Simulation summary

Li2IrGa (space group F-43m, no. 216) by r2SCAN -> softest optical mode frequency at q = 0 (negative if unstable) 168.8 cm^-1
Cs3CuO (space group P6_3/mmc, no. 194), [1-100] axis strained uniaxially by -1% by PET-OMAD-S+D3(BJ) (machine-learned potential) -> atomic volume 32.7 Å^3/atom
HTaO3 (space group R-3, no. 148) by MACE-MPA-0 (machine-learned potential) -> atomic volume 11.7 Å^3/atom
Al5N2P3 (space group Imm2) by MACE-MPA-0 (machine-learned potential) -> B0 106 GPa
ordered MoS0.25Se1.75 (space group Pm, no. 6), [100] axis strained uniaxially by -1% by r2SCAN+D3(BJ) (remark: doubtful) -> electron band mass 0.58 m_e
ordered Al0.6Ga0.4P0.6As0.4 (space group R3m, no. 160) by LDA -> computed lowest direct band-gap energy E_dir 1.308 eV
trigonal tellurium, [11-20] axis strained uniaxially by -1% by r2SCAN (remark: doubtful: the gap is so narrow that the bands may be crossed or inverted) -> computed lowest direct band-gap energy E_dir 0.097 eV [expt.: unstrained Te (P3221): band gap = 0.33 eV]
cubic barium zirconate (space group Pm-3m, no. 221), ε_biax = +0.8% in the (110) plane by rigid-ion Morse (force field) -> atomic volume 14.9 Å^3/atom [expt.: unstrained BaZrO3 (Pm-3m): volume = 14.73 Å³/atom (diffraction)]